Simulation summary

Task: estimate the DFT (r2SCAN) result for a half-Heusler TiCoSb(110) slab (F-43m) (6.2 Å film).
Answer: surface energy 1.94 J/m²

Task: estimate the DFT (PBE) result for a monoclinic Cr3S4(001) slab (16.2 Å film).
Answer: density of states within about 0.2 eV of the Fermi level 0.397 states/eV per atom, spin polarisation near the Fermi level 26.59 % and largest spin moment on one atom 2.780 μB

Q: What does DFT (PBE) give for Hf3ZrO4S2Te2 (P1) (remark: doubtful: it includes the strain energy of another functional's geometry)?
A: The energy of mixing from Zr2O2STe and Hf2O2STe in the P21 structure is -0.505 meV/atom.

Task: estimate the HSE06@PBE result for SnGeSeTe (Pmc2_1).
Answer: calculated smallest direct gap 1.091 eV

Task: estimate the DFT (r2SCAN) result for a neutral vacant magnesium site (Va(Mg)) in magnesium cadmium telluride MgCdTe2 (P3m1) (36-atom cell).
Answer: mean outward shift of the defect site's first shell of neighbours -0.126 Å and largest shift of a host atom 0.257 Å

Task: estimate the PBE0@PBE result for an Y2Si3N4O3 melilite(100) slab (11.4 Å film).
Answer: calculated smallest direct gap 3.647 eV

Task: estimate the PET-MAD-S 1.6 (machine-learned potential) result for GaF3 (R-3c).
Answer: bulk modulus 42 GPa
As measured, it has a bulk modulus of 28 GPa (powder, angle-dispersive X-ray diffraction up to 10 GPa).

Q: What does DFT (PBE) give for a (010) slab of hafnium cobalt palladium germanide Hf3CoPd2Ge3 (Amm2) (11.8 Å film)?
A: The density of states within about 0.2 eV of the Fermi level is 0.516 states/eV per atom.